Computed values

crystal & symmetry & measured & functional & remark & result \\
\hline
K$_{2}$PtAs$_{2}$ & Cmcm & - & HSE & - & computed min. direct gap 1.89 eV \\
NaZn2AlSe4 & R-3m & - & HSE & - & computed min. direct gap 2.71 eV \\
ordered LiBr$_{0.2}$Cl$_{0.8}$ & Cmc2$_{1}$ & - & GGA-PBE & - & computed min. direct gap 5.43 eV \\
Ba$_{2}$LaBiO$_{6}$ & Fm-3m & Ba2LaBiO6 (C2/m): band gap = 1.6 eV (optical absorption) & HSE & - & computed min. direct gap 4.25 eV; density 6.97 g/cc; E$_{hull}$ (compound itself excluded from the hull) 31 meV atom⁻¹ \\
BaPd(OH)$_{4}$ & I4cm & - & r2SCAN+rVV10 & - & computed min. direct gap 2.34 eV \\
calcium orthovanadate (Ca$_{3}$V$_{2}$O$_{8}$) & C2/m & Ca3V2O8 (R3c): band gap = 3.55 eV (powder, UV-vis diffuse reflectance) & HSE & - & computed min. direct gap 5.25 eV \\
AsSBr & P2$_{1}$/c & - & HSE & - & computed min. direct gap 2.99 eV \\
KTbTe$_{4}$ & P4/nbm & - & GGA-PBE & 4f levels left out & computed min. direct gap 1.00 eV \\
Sr$_{3}$Cu$_{2}$AuAs$_{3}$ & Cmcm & - & HSE & - & computed min. direct gap 0.62 eV \\
RhF$_{7}$ & Imm2 & - & HSE & - & computed min. direct gap 1.65 eV \\
K$_{2}$Pb$_{2}$Se$_{3}$ & C2/c & - & HSE & - & computed min. direct gap 1.98 eV \\
cubic cesium lead bromide & - & - & GGA-PBE & - & computed min. direct gap 1.78 eV \\
BiHfTaS$_{6}$ & R3 & - & HSE & - & computed min. direct gap 2.24 eV \\
Lu$_{2}$TiO$_{5}$ & C2/c & - & HSE & - & computed min. direct gap 4.82 eV \\
MnO & P-6m2 & - & r2SCAN+U & - & computed min. direct gap 2.10 eV \\
Tl3TaS4 & P-43m & Tl3TaS4 (I-43m): band gap = 2.6 eV & HSE & - & computed min. direct gap 4.14 eV \\
LiFePO4 & Cmcm & - & r2SCAN+U & - & computed min. direct gap 3.55 eV \\
TaPO2N2 & C2/c & - & r2SCAN+rVV10 & - & computed min. direct gap 2.99 eV \\
Ra$_{4}$Bi$_{2}$O & I4/mmm & - & HSE & - & computed min. direct gap 1.07 eV; density 7.79 g/cc \\
NaTlF$_{2}$ & Pbcm & - & HSE & - & computed min. direct gap 4.87 eV \\
Cs$_{2}$YSb$_{2}$ & Immm & - & HSE & - & computed min. direct gap 0.78 eV \\
Ba$_{2}$LaSc$_{3}$O$_{8}$ & P4mm & - & GGA-PBE & - & computed min. direct gap 1.85 eV \\
LiCaYF$_{6}$ & P-3 & - & HSE & - & computed min. direct gap 10.48 eV \\
CsBaF$_{3}$ & R3c & - & HSE & - & computed min. direct gap 7.64 eV \\
Tl$_{2}$MgF$_{4}$ & I4/mmm & - & HSE & - & computed min. direct gap 4.81 eV; density 7.03 g/cc; E$_{hull}$ (compound itself excluded from the hull) -10 meV atom⁻¹ \\
rubidium tetrachloroaurate (RbAuCl$_{4}$) & C2/c & - & r²SCAN & - & computed min. direct gap 2.23 eV \\
Na$_{3}$Mg$_{2}$SbO$_{6}$ & C2/m & - & GGA-PBE & - & computed min. direct gap 3.26 eV \\
AuTeBr & P21/c & - & HSE & - & computed min. direct gap 1.56 eV \\
Pb3(AsO4)2 & Cm & - & GGA-PBE & - & computed min. direct gap 3.27 eV \\
Mg$_{2}$ZrBr$_{6}$ & P3m1 & - & HSE & - & computed min. direct gap 1.75 eV \\
CsTlO$_{2}$ & P6$_{3}$/mmc & - & r²SCAN & - & computed min. direct gap 1.46 eV \\
dichlorine oxide (Cl$_{2}$O) & I4$_{1}$/amd & - & r2SCAN+D4 & - & computed min. direct gap 1.43 eV \\